InGa2AlAs4 (Pmm2), +1.6% biaxial strain in the (001) plane, other dimensions held
functional: HSE
lowest optical phonon at the zone centre (negative if imaginary): 59.56 cm⁻¹

MnPb2I6 (P-31m, #162)
functional: rVV10
remark: without LO-TO splitting
top optical phonon: 127 cm-1

AlPtAuMg (F-43m, #216)
functional: HSE
density of states within about 0.2 eV of the Fermi level: 0.237 states/eV per atom
mean Fermi velocity: 13.72 10⁵ m/s

TaTiSi (P-62m)
functional: GGA-PBEsol
density of states within about 0.2 eV of the Fermi level: 0.839 states/eV per atom
shear modulus (Hill average): 99.26 GPa
Young's modulus (Hill average): 253.8 GPa
elastic constant C11: 317.9 GPa
elastic constant C12: 120.8 GPa
elastic constant C13: 143.6 GPa

ScIn2Al (I-4m2)
functional: GGA-PBEsol
theoretical band gap: 0.00 eV

Ga5As2Sb3 (Imm2)
functional: r²SCAN
remark: without LO-TO splitting
top optical phonon: 253 cm-1

Ti2TaSi3C6 (P3m1, #156)
functional: PET-MAD-S 1.6 (machine-learned potential)
bulk modulus: 190 GPa

PtSn2S3Se3 (Cm, #8), external pressure of 3 GPa
functional: rVV10
theoretical band gap: 0.15 eV

Pb7S5SeTe (R3m, #160)
functional: GGA-PBEsol
elastic constant C33: 80.09 GPa
elastic constant C44: 49.23 GPa
Poisson's ratio (Hill average): 0.266
longitudinal speed of sound in a polycrystal: 3.515 km/s
transverse speed of sound in a polycrystal: 1.985 km/s
elastic Debye temperature: 219.0 K

InAl4NPAs3 (Cm, #8)
functional: r2SCAN+SOC
energy of formation: -0.62 eV/atom

GaAl6P4As3 (R3m)
functional: GGA-PBEsol
lattice constant a: 3.926 Å
lattice constant c: 67.34 Å
density: 3.216 g/cm³
mean distance to the nearest neighbour: 2.388 Å
shortest distance from Al to its first shell of neighbours: 2.366 Å
longest distance from Al to its first shell of neighbours: 2.454 Å

α-Zn2V2O7 (C2/c), -1.5% uniaxial strain along [001]
functional: r²SCAN
theoretical band gap: 2.78 eV

fluorite-type BaCl2
functional: PET-MAD-S 1.6 (machine-learned potential)
volume: 32.9 Å³/atom
measured: volume 32.95 Å³/atom (diffraction)

HfSn2SiO8 (Cmm2, #35)
functional: GGA-PBEsol
remark: without LO-TO splitting
top optical phonon: 800 cm-1

CdAgLaSb2 (P3m1, #156)
functional: GGA-PBEsol
remark: without LO-TO splitting
top optical phonon: 149 cm-1

TiWS2Se2 (R3m, #160), same cell size and shape as WSnS2Se2
functional: r²SCAN
density of states within about 0.2 eV of the Fermi level: 0.413 states/eV per atom